| crystal | symmetry | theory | volume [Å³ per atom] | measured |
|---|---|---|---|---|
| Li3Ga5N6 | Cm | HSEsol | 10.2 | - |
| tetragonal ScTaS | P4/nmm | r2SCAN | 18.2 | - |
| tetragonal BaLaMgRuO₆ | I4̄ | r2SCAN | 12.7 | - |
| cubic In₁₂Sn₅Te₁₂ | I4̄3m | PBEsol | 35.6 | - |
| orthorhombic MoIrPt₇ | Fmm2 | LDA | 14.6 | - |
| orthorhombic Mg₃ZnO₄ | Pmmm | r2SCAN | 9.4 | - |
| trigonal La₉C₄₈O₈ | P3̄m1 | r2SCAN+rVV10 | 12.1 | - |
| MnIn18Ga17As35Se | Pm | r2SCAN+rVV10 | 25.3 | - |
| orthorhombic MgB₄ | Pnma | r2SCAN | 8.9 | volume = 9.04 Å³/atom (diffraction) |
| IrGaGe | F-43m | r2SCAN | 17.1 | - |
| triclinic Ag₁₅Sn₇TcBSe₈S₁₆ | P1 | r2SCAN+rVV10 | 24.2 | - |
| tetragonal Ba₆CaNi₂W₃O₁₈ | I4/m | r2SCAN | 13.7 | - |